DFT results

Within vdW-DF2, CoNiPd4 (Amm2, #38) is found to have a magnetic moment of 0.7 μB/atom.
CoFe2Ge8Ni (Immm, #71) was studied in LDA, where its magnetic moment equals 0.1 μB/atom.
Within PBEsol+SOC, CuFe2Si (Fm-3m, #225) is found to have a magnetic moment of 0.6 μB/atom.
Within LDA, BCFeHf (P4/nmm, #129) ((001) in-plane biaxial strain of +4.5%, no out-of-plane cell relaxation) (remark: not the ground state) is found to have a magnetic moment of 0.3 μB/atom.
Within HSE06, CoFe10Pt (P-1, #2) is found to have a magnetic moment of 2.6 μB/atom.
Cl5K3Mn (I4/mcm, #140) (ferromagnetic) was studied in PBEsol, where its magnetic moment equals 0.6 μB/atom.
Within HSE06, Ta2VO6 (P42/mnm) (+2% biaxial strain in the (100) plane, other dimensions held) (remark: not the ground state) is found to have a magnetic moment of 0.3 μB/atom.
Within r2SCAN, B4Mn3 (Immm, #71) (at 8 GPa) is found to have a magnetic moment of 1.0 μB/atom.
Cr2N4TiV (Pmmm, #47) (at 4 GPa) was studied in r2SCAN, where its magnetic moment equals 0.9 μB/atom.
beta-oxygen (O) was studied in HSEsol, where its magnetic moment equals 1.0 μB/atom.
Within mBJ, CrAs2 (Pnn2) is found to have a magnetic moment of 0.0 μB/atom.
Within PBEsol, tetrataenite (FeNi) (applied [001]–[100] shear of +3.38%) is found to have a magnetic moment of 1.6 μB/atom. When unstrained Fe0.5Ni0.5 (alloy, Fm-3m) is measured, the saturation moment per atom is 1.69 μB (experimental value quoted from Swartzendruber et al.).
Co6BGa2 (P-62m) (spins ferromagnetic) was studied in PBEsol+SOC, where its magnetic moment equals 0.7 μB/atom.
Within HSE06, CrRh12Zn3 (P4/mmm, #123) is found to have a magnetic moment of 0.1 μB/atom.
Au2CoNi2 (I4mm, #107) was studied in MS-PBEl, where its magnetic moment equals 0.6 μB/atom.
Within HSE06, Cl6InMgTi (P312, #149) is found to have a magnetic moment of 0.1 μB/atom.
Within BEEF-vdW, O6RuTaTi (P4_2nm, #102) is found to have a magnetic moment of 0.1 μB/atom.
CrPSe3 (C2/m, #12) was studied in r2SCAN, where its magnetic moment equals 0.5 μB/atom.
AsOSiV (Pmma, #51) was studied in PBEsol+SOC, where its magnetic moment equals 0.3 μB/atom.
Within r2SCAN, L12 CoNi3 (Pm-3m, #221) (remark: doubtful: the run may have ended in a false, metastable or unconverged electronic or spin state) is found to have a magnetic moment of 1.1 μB/atom. When Co0.25Ni0.75 (alloy, Fm-3m) is measured, the saturation moment per atom is 0.89 μB.
Fe8MnNi3 (Pmmm, #47) (at 2.5 GPa) was studied in HSE06, where its magnetic moment equals 2.5 μB/atom.
F2H2OV2 (C2/c, #15) (applied [010]–[001] shear of +1.2%) was studied in optB88-vdW, where its magnetic moment equals 0.6 μB/atom.
Cr2FeO8Sr (P-3m1, #164) (uniaxial strain ∥ [11-20]: +2%, transverse dimensions constant) was studied in mTASK, where its magnetic moment equals 0.3 μB/atom.
CrPt9Ag2 (P4/mmm) (spins alternating (110) planes) was studied in r2SCAN, where its magnetic moment equals 0.0 μB/atom.
MnPtTiZn (I-4m2, #119) was studied in PBEsol+SOC, where its magnetic moment equals 0.0 μB/atom.
Within PBEsol, C6CrSi4W (P3m1, #156) ((0001) in-plane biaxial strain of +2.4%, no out-of-plane cell relaxation) is found to have a magnetic moment of 0.2 μB/atom.
Within LDA, BiCoSbSn (Pm, #6) is found to have a magnetic moment of 0.2 μB/atom.
Ni3Rh2 (Immm, #71) was studied in PBEsol (remark: doubtful), where its magnetic moment equals 0.1 μB/atom.
C3CsMnN3 (Fm-3m, #225) (ε_[111] = -0.75%, uniaxial) was studied in HSE06, where its magnetic moment equals 0.1 μB/atom.
NpSbTe (P4/nmm, #129) was studied in r2SCAN, where its magnetic moment equals 1.3 μB/atom.
Within vdW-DF, Cr2Se3 (P-31c) is found to have a magnetic moment of 1.2 μB/atom.
Rh2Co (Cm) (spins parallel) was studied in PBEsol, where its magnetic moment equals 0.8 μB/atom.